Simulation summary

Task: estimate the harmonic phonons (r2SCAN+U, with PBEsol+U's Born charges) result for MnTiO3 [Pnma].
Answer: lowest optical phonon frequency at Γ from r2SCAN+U (negative if imaginary) -76 cm-1, highest zone-centre mode frequency from r²SCAN+U, neglecting LO–TO splitting 775 cm-1, lowest vibrational frequency among modes that double the unit cell (r2SCAN with Hubbard U, negative for an unstable mode) 39 cm-1, lowest phonon frequency ω_min in r2SCAN+U (negative if imaginary, otherwise set to 0) -76 cm-1 and highest r2SCAN+U phonon frequency 775 cm-1
Experimentally, MnTiO3 (ilmenite, R-3) has a highest zone-centre phonon of 684 cm⁻¹ (ceramic, 300 K, Raman spectroscopy).

Task: estimate the DFT-PBEsol result for Zr7Zn [P-6m2].
Answer: volume 21.3 A^3/atom

Task: estimate the HSE06+D3 result for Zn2SeIBr [Imm2].
Answer: calculated band gap Eg 2.92 eV

Q: What does DFT (r2SCAN) give for LiNO2 [Imm2]?
A: The ρ is 2.18 g/cm³ and the cohesive energy (E_coh) is 3.95 eV atom⁻¹.

Q: What does r2SCAN+rVV10 give for ordered Ga0.5Al0.5Sb [Pmc2_1]?
A: The net magnetization is 0.00 Bohr magnetons per atom.

Task: estimate the DFT (r2SCAN) result for Rb10Cu7Hg5Te20 [P-4m2] (wavelength: 555, thickness: 200).
Answer: reflectivity difference ΔR between polarisations at λ = 555 nm 3 points

Task: estimate the r2SCAN+rVV10 result for β-TeI.
Answer: E_form -0.05 eV atom⁻¹
As measured, TeI (α, P-1) has a formation enthalpy of -7.91 kJ/mol (298.15 K, e.m.f.).

Q: What does r2SCAN+rVV10 give for SnP2S6 [Fdd2]?
A: The ρ is 2.68 g/cm³, the formation energy ΔEcp relative to the most competing phases is 30 meV atom⁻¹ and the cohesive energy (E_coh) is 3.57 eV atom⁻¹.

Q: What does DFT (r2SCAN) give for HgSnF6 [R-3]?
A: The static dielectric constant κ is 7.0.

Q: What does phonons alone in PBEsol, at 300 K give for LaAl2Si2 [P-3m1]?
A: The 300 K mean free path of conduction electrons is 9.4 nm.

Task: estimate the r2SCAN+rVV10 result for α-K2ZnBr4.
Answer: volume 32.0 A^3/atom
Experimentally, it has a volume of 33.26 Å³/atom (291 K, diffraction).

Q: What does hybrid DFT (HSE06) give for SrCaSi [Pnma]?
A: The net magnetization is 0.00 Bohr magnetons per atom.